Heusler LuPd2In: theory against experiment

Lattice constant a: experiment: 6.635 Å (powder X-ray diffraction) | calculated: DFT-PBEsol 6.619 Å